Formula; Symmetry; System; Functional; Remark; Result; measured
wurtzite aluminium nitride; -; -; PBE; -; cell volume per atom 10.6 Å^3/atom; volume = 10.43 Å³/atom (diffraction)
ordered MgSe₀.₇₅Te₀.₂₅; Cm; -; PBEsol; -; "density 3.444 g/cm^3; mean nearest-neighbor separation 2.597 Å; a-axis lattice constant 15.74 Å; cell parameter along the b axis 4.308 Å; lattice constant c 7.445 Å; lattice angle β of the conventional cell 118.1 degrees"; -
Li₃BIn; Pm3̄m; -; MACE-MPA-0 (machine-learned potential); without LO-TO splitting; top zone-centre optical mode 646 cm-1; -
GeSi₂; Cm; at 4 GPa; PBE; doubtful; CBM effective mass 0.28 mₑ; -
SbB3O6; C2; -; PBEsol; -; enthalpy of formation -2.23 eV/atom; -
ordered PtNiSi₀.₅Ge₁.₅; Pm; +3% biaxial strain in the (001) plane, other dimensions held; PBEsol; -; "average DOS within approximately ±0.2 eV of the Fermi level 0.343 states/eV per atom; strain-induced change in total energy 27.79 meV/atom; ⟨σ_∥⟩ (tension positive) 9.731 GPa"; -
Cd2SeTe; R-3m; -1.2% biaxial strain in the (0001) plane; PBEsol; -; cell volume per atom 24.4 Å^3/atom; -
ScGaN2; R-3m; -; PBE; -; bulk modulus 201 GPa; -